Simulation summary

With PBE, we obtain for wurtzite InAs (space group P63mc) a mean atomic volume of 29 Å3/atom. Measurements on InAs (F-43m) find a volume of 27.79 Å³/atom (diffraction). Calculations on tetragonal FeLaSi (space group No. 129) (ε = +1% along [110], all other strain components zero) with r²SCAN yield an electronic density of states near the Fermi level (within about 0.2 eV) of 0.913 states/eV per atom, a strain energy Es of 1.332 meV/atom and a uniaxial stress (tension positive) of 2.055 GPa. Calculations on orthorhombic TiW (space group No. 65) (+2% (001) biaxial strain) with PBEsol yield an electronic density of states near the Fermi level (within about 0.2 eV) of 1.268 states/eV per atom, a Fermi velocity averaged over the Fermi surface of 4.265 10⁵ m/s, a strain energy Es of 10.97 meV/atom and an average of the two in-plane principal stresses (tension taken as positive) of 5.472 GPa. Calculations on monoclinic MoS₂Se₂W (space group No. 8) (under biaxial strain of +1% in the (100) plane, other dimensions fixed) with PBE0@PBE yield a theoretical band-gap energy of 1.8 eV. Experimentally, MoS2Se2W (alloy, P63/mmc) has an optical gap of 1.74 eV (nanostructure, UV-Vis absorbance). Calculations on tetragonal Ge₅Si₃Sn₂ (space group No. 119) with PBEsol yield a formation enthalpy of 0.1 eV atom⁻¹. With PBEsol, we obtain for 4H-copper (space group No. 194) a density of 9.298 g/cm³, a mean distance to the closest neighbouring atom of 2.514 Å, an a-axis lattice constant of 2.514 Å, a unit cell dimension c of 8.293 Å and a mean Cu-site bond distance (CN = 12) of 2.522 Å. As measured, Cu (Fm-3m) has a density of 8900 kg/m³ (300 K). Calculations on trigonal Cd₆S₃SeTe₂ (space group No. 156) with PET-MAD-S 1.6 (machine-learned potential) yield a B0 of 49 GPa. Calculations on SrHfO3 (space group Amm2) (at 10 GPa) with PET-OMAD-S (machine-learned potential) yield a relative enthalpy ΔH vs. the R3m polymorph of -0.34 meV/atom. Calculations on cubic NiW₃ (space group No. 221) with PET-OMat-S (machine-learned potential) yield a mean atomic volume of 15 Å3/atom. Calculations on YIn5N6 (space group C2/m) with rev-vdW-DF2 (remark: doubtful: it includes the strain energy of another functional's geometry) yield a formation enthalpy of -0.2 eV atom⁻¹. Calculations on BaS (space group Fm-3m) (on the lattice of PbS) with MACE-MPA-0 (machine-learned potential) yield a B0 of 86 GPa. In the lab, unstrained BaS (6-coordinated) shows a bulk modulus of 55.1 GPa. With r2SCAN+rVV10, we obtain for 2H-tungsten diselenide an effective mass of electrons of 0.50 m_e. With r2SCAN+D3(BJ), we obtain for orthorhombic lanthanum indate (space group No. 62) (uniaxial strain ∥ [010]: +1.5%) a theoretical direct band gap of 3.232 eV. Calculations on tetragonal stannic oxide (space group No. 137) with RPBE (remark: without LO-TO splitting) yield a highest phonon wavenumber at q = 0 (without LO–TO splitting) of 657 cm-1. In the lab, SnO2 (rutile, P42/mnm) shows a highest zone-centre phonon of 782 cm⁻¹ (single crystal, B2g). With HSE06, we obtain for trigonal CdMgSe₂ (space group No. 156) a theoretical direct band gap of 2.258 eV. With PBE0, we obtain for tetragonal HfO₇Sr₃Ti (space group No. 107) (-1.2% (001) biaxial strain) a theoretical band-gap energy of 4.2 eV. With PBE+D3(BJ), we obtain for trigonal HfSSe (space group No. 156) (-2.4% (0001) biaxial strain) an εzz (z normal to the (0001) plane) of 0.871 %. With HSE06@PBE, we obtain for orthorhombic H₂INaO₂ (space group No. 63) (cell parameters taken from NaIO₂F₂) a theoretical direct band gap of 3.533 eV. Calculations on Pd2VO4 (space group P42/mbc) with PBE+U yield a maximum local spin moment of 1.550 μB. Calculations on hexagonal actinium nitride (space group No. 186) (under biaxial strain of +1.5% in the (0001) plane, other dimensions fixed) with PET-OMat-S (machine-learned potential) (remark: without LO-TO splitting) yield a highest phonon wavenumber at q = 0 (without LO–TO splitting) of 385 cm-1. Calculations on orthorhombic MgO₂Zn (space group No. 46) (uniaxial strain ∥ [010]: +1.5%) with PBEsol yield an a-axis lattice constant of 6.463 Å, a b-axis length of 6.523 Å, a unit cell dimension c of 9.035 Å, a density of 4.244 g/cm³, a mean distance to the closest neighbouring atom of 1.971 Å and a minimum first-shell coordination distance d_min of O of 1.964 Å. Calculations on monoclinic HZO (space group No. 11) (-0.5% (010) biaxial strain) with PBE (remark: doubtful: the differences between the cells may be largely numerical noise or rounding) yield a hole effective mass (harmonic mean over directions) of 1.253 m_e. With r²SCAN, we obtain for TiBiO3 (space group Pm-3m) a mean atomic volume of 12 Å3/atom. With PET-OMat-S (machine-learned potential), we obtain for orthorhombic GePdPtSi (space group No. 31) a mean atomic volume of 16 Å3/atom.